Simulation summary

WC run on TaHf₃C (Pm3̄m) finished: volume = 17.9 Å³ per atom
MACE-MPA-0+D3(BJ) (machine-learned potential) run on La2Si2O7 (C2/m) finished: volume = 14.7 Å³ per atom; vs measured: La2Si2O7 (P-1): volume 13.17 Å³/atom (diffraction)
HSE06 hybrid DFT run on SnPt₂Rh (P4/mmm) finished: volume = 15.7 Å³ per atom
SevenNet-l3i5 (machine-learned potential) run on GaAlN2 (R-3m) finished: volume = 9.1 Å³ per atom
HISS run on Cd₄Au (I4/mmm) (remark: doubtful: this method may have relaxed the cell to another structure than the given one) finished: volume = 20.6 Å³ per atom
r2SCAN meta-GGA run on CuCaN (P4₂/mmc) finished: volume = 15.3 Å³ per atom
DFT-LDA run on TiGe3O8 (C222) finished: volume = 10.5 Å³ per atom
PET-OMat-S (machine-learned potential) run on AlIn₂AsSb₂ (P3m1) finished: volume = 32.0 Å³ per atom
r2SCAN meta-GGA run on K2LuInO4 (P2/m) finished: volume = 14.9 Å³ per atom
r2SCAN meta-GGA run on Ga₆InP₇ (I4̄m2) finished: volume = 21.0 Å³ per atom
SCAN run on AlZnAuSc (F4̄3m) finished: volume = 16.5 Å³ per atom
GGA-PBEsol run on α-Mg₂C₃ finished: volume = 12.5 Å³ per atom
Stillinger-Weber (force field) run on Zn₃HgSe₂Te₂ (R3m) finished: volume = 26.6 Å³ per atom
HSE06 hybrid DFT run on NiIrWV (Pmmm) finished: volume = 13.2 Å³ per atom
GGA-PBEsol run on IrCrTa₂ (P4/mmm) finished: volume = 15.1 Å³ per atom
r2SCAN meta-GGA run on wurtzite ZnTe (P6₃mc) finished: volume = 28.6 Å³ per atom; vs measured: volume 27.59 Å³/atom (diffraction)
HSE06 hybrid DFT run on AgSbF₆ (R3̄), at p = 12 GPa finished: volume = 12.4 Å³ per atom; vs measured: AgSbF6 (Ia-3) at ambient pressure: volume 14.93 Å³/atom (diffraction)
r2SCAN meta-GGA run on AlCa₃O (Pm3̄m), [110] axis strained uniaxially by -0.5% (remark: doubtful: the k-mesh, or the interpolation on it, may be too coarse) finished: volume = 22.4 Å³ per atom
PET-OMAD-S (machine-learned potential) run on SiO2 (C2221) finished: volume = 15.3 Å³ per atom; vs measured: volume 15.08 Å³/atom (diffraction)
r2SCAN+D3(BJ) run on GaIn₂La₃ (P3̄m1), [112̄0] axis strained uniaxially by +1.5% finished: volume = 29.2 Å³ per atom
optB88-vdW run on ZnHgS₂ (Pna2₁), ε_biax = +2% in the (001) plane finished: volume = 24.0 Å³ per atom
PET-MAD-S 1.6 (machine-learned potential) run on Au₆Nb₂Ta (R3̄m), at p = 8 GPa finished: volume = 16.5 Å³ per atom
MS-PBEl run on Ba3SrGa4Si4 (P-6m2), -1.5% uniaxial strain along [0001] finished: volume = 26.0 Å³ per atom
HSE06 hybrid DFT run on TaGeSi (I4mm) finished: volume = 15.3 Å³ per atom